Calculated properties

crystal	space group	system	method	remark	result	measured
CuAuSe4	P21/m, no. 11	As_Se, 2e (0.57, 0.25, 0.63), under optimal growth conditions for forming this defect	r2SCAN with HSE06 band edges	-	formation energy with Fermi level in mid gap 0.92 eV	-
wurtzite aluminum nitride	P63mc, no. 186	Ta_Al	r2SCAN with HSE06 band edges	-	emission width at 300 K (hole capture at charge +1) 0.65 eV	-
La2MgNiO6	R-3, no. 148	V_Ni	r2SCAN with HSE06 band edges	further charges may be stable	emission width at 300 K (electron capture at charge -1) 0.45 eV	-
Ca2NI (10-12) surface	P63/mmc, no. 194	half a plane of Ca termination above CaI	DFT (r2SCAN)	-	outer atoms move out from slab middle (Ca) -0.35 Å	-
Tm4O4(BO3)Cl	P21/c, no. 14	H_i, optimal growth conditions for forming the defect	r2SCAN with HSE06 band edges	-	formation energy with Fermi level in mid gap 1.70 eV	-
monoclinic ZrO2	P21/c	C on O's site next to Ca on Zr's site	hybrid DFT (HSE06)	-	metastable transition level above valence band (+4/+3) 3.36 eV; metastable transition level below conduction band (+4/+3) 1.84 eV; metastable transition level above valence band (0/-1) 3.43 eV; metastable transition level below conduction band (0/-1) 1.78 eV; metastable transition level above valence band (-2/-3) 3.78 eV; metastable transition level below conduction band (-2/-3) 1.43 eV	-
neodymium oxychloride	P4/nmm, no. 129	Se_Cl, optimal growth conditions for forming the defect	r2SCAN with HSE06 band edges	-	formation energy with Fermi level at valence band top (charge +3) -3.40 eV; formation energy with Fermi level at valence band top (charge +2) -1.61 eV; formation energy with Fermi level at valence band top (charge 0) 1.40 eV; formation energy with Fermi level at valence band top (charge -1) 3.41 eV	-
Na2MgSi5O12 clinopyroxene	-	V_Na, Wyckoff position 2e at (0, 0.05, 0.25)	hybrid DFT (HSE06)	further charges may be stable	transition level above valence band (0/-1) 0.94 eV; transition level below conduction band (0/-1) 6.07 eV	-
ZnSiAs0.219P1.781	I-42d	random alloy	hybrid DFT (HSE06)	-	gaps to the conduction edge at other points (near k = (0.07, 0, 1)) 2.14 eV	-
Y3ScO6	Ia-3	Cl on O's site	hybrid DFT (HSE06)	-	transition level above valence band (+1/0) 4.70 eV; transition level below conduction band (+1/0) 0.67 eV; transition level above valence band (0/-1) 5.05 eV; transition level below conduction band (0/-1) 0.31 eV	-
rubidium perrhenate (001) surface	I41/a, no. 88	2 O termination above RbRe	DFT (r2SCAN)	-	tensile surface stress averaged over directions 0.2 N/m	-
SrAl2SiS6 (021) surface	C2/c, no. 15	Al termination above AlS4, from the bulk band edges	hybrid DFT (HSE06)	-	electron affinity 3.01 eV	-
C6H8CdI2N4 (100) surface	C2/c, no. 15	H termination above C, from the bulk band edges	hybrid DFT (HSE06)	-	electron affinity 0.76 eV	-
betaII-lithium iron silicate (010) surface	-	2 Li termination above 2 O, from the bulk band edges	r2SCAN+U	-	electron affinity 1.28 eV	-
Ta2PdS6	C2/m	-	r2SCAN+rVV10	-	volume 19.5 Å³/atom	volume 19.25 Å³/atom (diffraction)
NaTi5Se8 (100) surface	C2/m, no. 12	Se termination above Ti	DFT (r2SCAN)	-	tensile surface stress averaged over directions 1.1 N/m	-